First-principles data

Compound  Symmetry  System  Method  Volume [Å³ per atom]  expt.
orthorhombic BaAl2Si2  #62  (001) in-plane biaxial strain of -0.75%  PET-OMAD-S (machine-learned potential)  22.6  unstrained BaAl2Si2 (Pnma): volume 23.12 Å³/atom (10 K, diffraction)